Computed values

[GGA-PBE] WTa₃C₄ [C2/m], ε_biax = +3% in the (001) plane: longest center-to-vertex distance in the C coordination polyhedron = 2.294 Å, perpendicular strain ε_⊥ along the (001) normal = -1.779 %
[GGA-PBEsol] ordered Si₀.₅Sn₀.₅ [Cm]: mean distance d_avg of the 4 nearest atoms from the Sn site = 2.679 Å
[CHGNet 0.3.0 (machine-learned potential)] ScAl3C3 [P63/mmc], -1% uniaxial strain along [0001]: mean atomic volume = 11.7 Å³ per atom; vs measured: unstrained ScAl3C3 (P63/mmc): volume = 11.68 Å³/atom (diffraction)
[GGA-PBEsol] Al₂GeSiO₇ [Cm], -2.25% biaxial strain parallel to (001), zero out-of-plane strain: total energy per atom referenced to zero strain = 13.94 meV atom⁻¹, average in-plane stress (σ_xx + σ_yy)/2 (tensile > 0) = -9.454 GPa
[GGA-PBEsol] Sn₂Co₃S₂ [R3̄m], ε_biax = -3% in the (112̄0) plane: net spin moment = 0.12 μB/atom; vs measured: Sn2Co3S2 (R-3m): net moment = 0.129 μB/atom (roughly, at 2 K, by SQUID magnetometry, on a single crystal)
[GW (G₀W₀@PBE)] BaSrOSe [P4/mmm]: computed E_gap = 2.69 eV
[GGA-PBE] PdPt₃GeSi₃ [Pm], [010] axis strained uniaxially by -1%: N(E) within ~0.2 eV of E_F = 0.254 states/eV per atom
[PET-MAD-S 1.6 (machine-learned potential)] Si₆Ge₃CSn₂ [P1]: mean atomic volume = 20.7 Å³ per atom